Computed values

r2SCAN+rVV10 gives orthorhombic C$_5$BCl$_2$MnO$_5$ (Fdd2, orthorhombic) (at 3 GPa) a volume of 14 Å³ per atom. As measured, C5BCl2MnO5 (Fdd2) at ambient pressure has a volume of 17.30 Å³/atom (173 K, diffraction).
PET-OMat-S (machine-learned potential) predicts that trigonal SrCuTeO$_6$ (P-31c, trigonal) (+1.6% biaxial strain in the (0001) plane) has a volume of 14 Å³ per atom.
rev-vdW-DF2 gives trigonal hafnium zirconium niobium sulfide (Hf$_2$Zr$_2$NbS$_{10}$) (P3m1, trigonal) (at 1.5 GPa) a volume of 21 Å³ per atom.
r2SCAN meta-GGA predicts that monoclinic NiPtAu$_2$Ag$_4$ intermetallic (Pm, monoclinic) (+1.5% biaxial strain in the (001) plane) has a volume of 16 Å³ per atom.
r2SCAN+D3(BJ) gives joséite-B (Bi$_4$Te$_2$S) a volume of 33 Å³ per atom.
MACE-MPA-0+D3(BJ) (machine-learned potential) gives orthorhombic Bi$_2$TeO$_6$ (Cmce, orthorhombic) (-2% biaxial strain in the (100) plane) a volume of 13 Å³ per atom.
r2SCAN meta-GGA predicts that monoclinic scandium sulfide (Sc$_3$S$_4$) (C2/m, monoclinic) has a volume of 20 Å³ per atom.
SevenNet-0 (machine-learned potential) gives Co2Al5 (P63/mmc) a volume of 14 Å³ per atom. As measured, it has a volume of 13.67 Å³/atom (diffraction).
PET-OMat-S+D3(BJ) (machine-learned potential) predicts that monoclinic InGa$_5$Te$_3$Se$_3$ (Cm, monoclinic) (+1% biaxial strain in the (001) plane) has a volume of 28 Å³ per atom.
r2SCAN meta-GGA predicts that hexagonal ScHfZr$_6$ intermetallic (P-6m2, hexagonal) has a volume of 23 Å³ per atom.
r2SCAN+D3(BJ) gives monoclinic ReW2S4Se2 (Cm) (at 2 gigapascals) a volume of 18 Å³ per atom.
rVV10 gives monoclinic TaTi$_2$S$_2$Se$_4$ (Cm, monoclinic) a volume of 22 Å³ per atom.
DFT (PBEsol) predicts that orthorhombic zirconium titanium oxide (Zr$_3$TiO$_8$) (Pmm2, orthorhombic) has a volume of 11 Å³ per atom.
PET-OMAD-S+D3(BJ) (machine-learned potential) gives rhombohedral beryllium zinc sulfide (Be$_2$Zn$_3$S$_5$) (R3m, rhombohedral) (-1.2% uniaxial strain along [0001]) a volume of 17 Å³ per atom.
DFT (PBEsol) predicts that SrAuO2 (C2/m) has a volume of 16 Å³ per atom.
HSE06 hybrid DFT gives monoclinic TiTa$_2$W$_8$ intermetallic (C2/m, monoclinic) a volume of 16 Å³ per atom.
DFT (PBEsol) predicts that InFeIr2 (Pm-3m) has a volume of 15 Å³ per atom.
HSE06 hybrid DFT predicts that Ni3In (P63/mmc) (at 16 GPa) (remark: doubtful) has a volume of 12 Å³ per atom.
r2SCAN meta-GGA predicts that tetragonal mercury gallium selenide (HgGaSe$_2$) (I4/mcm, tetragonal) has a volume of 25 Å³ per atom.
r2SCAN+D3(BJ) gives triclinic PdO$_2$F$_5$ (P1, triclinic) (-1.2% uniaxial strain along [001]) a volume of 12 Å³ per atom.
PET-OMat-S (machine-learned potential) gives orthorhombic Ag$_2$CdSiTe$_4$ (Aem2, orthorhombic) a volume of 33 Å³ per atom.
rVV10 gives SnClF3 (Cmcm) (at 4 GPa) a volume of 16 Å³ per atom.
MACE-MPA-0 (machine-learned potential) predicts that orthorhombic MoRu$_3$Ni$_2$ intermetallic (Amm2, orthorhombic) (-1% uniaxial strain along [100]) has a volume of 13 Å³ per atom.
PET-OMAD-S+D3(BJ) (machine-learned potential) gives LiYBr4 (P2/m) (+1% uniaxial strain along [010]) a volume of 27 Å³ per atom.